Computed values

crystal, symmetry, system, observed, functional, remark, result
tetragonal Mn2Co3Ni3 intermetallic, P4mm, -, -, SCAN, -, calculated band gap 0.00 eV
tetragonal ordered In0.75Ga0.25Se, I-42m, -, -, DFT (PBEsol), -, volume per atom 25.5 A^3/atom
vanadium disulfide, -, "two-dimensional structure, +0.75% uniaxial strain along a shortest lattice vector", -, DFT (PBEsol), -, calculated band gap 0.00 eV
rhombohedral ordered In0.5Al0.5P, R3m, at 8 GPa, "In0.5Al0.5P (alloy, F-43m): smallest direct gap = 2.61 eV (film, 6e+17 carriers per cm³, p-type cladding layer in laser structure, photoreflectance)", PBE0@PBE, -, calculated smallest valence-to-conduction band gap at the same k-point 3.627 eV
orthorhombic yttrium indium nitride (YIn3N4), Cmmm, -, -, DFT (PBE), -, maximum first-shell bond length around nitrogen 2.412 Å
rhombohedral ordered Sn0.5Ge0.25Si0.25, R3m, "+3.6% biaxial strain in the (0001) plane, other dimensions held", -, DFT (PBEsol), -, energy relative to the unstrained structure 29.20 meV atom⁻¹; avg. in-plane stress (+ = tension) 4.141 GPa
monoclinic zinc germanium nitride, P21/c, -, -, DFT (PBEsol), -, static dielectric constant 10.2
rhombohedral SnCdSeTe, R3m, -, -, DFT-LDA, -, bulk modulus B0 59 GPa
hexagonal indium scandium oxide (InScO3), P63/mmc, -, -, DFT (PBE), -, volume per atom 13.2 A^3/atom
ZrSSe, -, two-dimensional structure, -, WC, -, me* 0.40 m_0
monoclinic ordered PbTe0.5Se2.5, C2/c, -, -, MACE-MPA-0 (machine-learned potential), -, modulus of rigidity (Hill average) 9.68 GPa; aggregate Young's modulus Y (VRH) 26.22 GPa; Hill-averaged Poisson ratio 0.354; longitudinal wave velocity of the polycrystalline aggregate 2.580 km s⁻¹; transverse elastic wave velocity in the polycrystal 1.225 km s⁻¹; Debye temperature derived from elastic moduli 131.8 K
orthorhombic InGaNAs, Pmm2, -, -, DFT (PBEsol), -, softest optical mode frequency at q = 0 (negative if unstable) 77.65 cm⁻¹
HgBe3S4, P3m1, -, -, DFT-LDA, -, calculated smallest valence-to-conduction band gap at the same k-point 0.836 eV
tetragonal strontium titanium tin oxide (Sr2TiSnO6), P4/mmm, -, -, DFT (PBEsol), -, volume per atom 12.6 A^3/atom
tetragonal PbTiO3, P4mm, +0.8% uniaxial strain along [110], -, DFT (PBEsol), -, calculated band gap 1.64 eV
rock-salt TiC, Fm-3m, at 3 GPa, TiC (Fm-3m) at ambient pressure: volume = 10.13 Å³/atom (diffraction), r2SCAN meta-GGA, -, volume per atom 10.1 A^3/atom
cubic neodymium monoselenide, Fm-3m, on the lattice of NdTe, "unstrained NdSe (cubic, Fm-3m): ordered moment = 1.57 μB (for Nd, 4.2 K)", r2SCAN meta-GGA, -, average Fermi velocity 0.301 10⁵ m/s; degree of spin polarisation around EF 97.39 %; largest local spin magnetic moment μ_spin 3.310 Bohr magnetons
rhombohedral rhenium hexachloride, R-3, -3% uniaxial strain along [0001], -, rev-vdW-DF2, -, average DOS within approximately ±0.2 eV of the Fermi level 0.610 states/eV per atom; degree of spin polarisation around EF 67.67 %; largest local spin magnetic moment μ_spin 0.774 Bohr magnetons; energy relative to the unstrained structure 3.130 meV atom⁻¹; stress along the uniaxial loading direction (positive for tension) -1.302 GPa
monoclinic ordered Mg0.5Zn0.5SnO3, Cm, -, -, MACE-MPA-0 (machine-learned potential), -, softest optical mode frequency at q = 0 (negative if unstable) 101.8 cm⁻¹
trigonal Pb6S3SeTe2, P3m1, -, -, DFT (PBEsol), -, volume per atom 35.5 A^3/atom
tetragonal cobalt platinum silicide (CoPtSi2), P4mm, -, -, WC, doubtful, average DOS within approximately ±0.2 eV of the Fermi level 0.494 states/eV per atom
2H-tin disulfide, -, "+1% uniaxial strain along [1-100], other dimensions held", unstrained SnS2 (P-3m1): smallest direct gap = 2.88 eV (optical measurement), HSE06 hybrid DFT, -, calculated smallest valence-to-conduction band gap at the same k-point 2.288 eV
tetragonal sodium aluminum silicide (NaAlSi), P4/nmm, -, volume = 21.03 Å³/atom (diffraction), PET-MAD-S 1.6 (machine-learned potential), -, volume per atom 20.6 A^3/atom
tetragonal ordered Ba0.5Ca0.5TiO3, P4mm, -, -, MACE-MPA-0 (machine-learned potential), -, formation enthalpy -3.23 eV atom⁻¹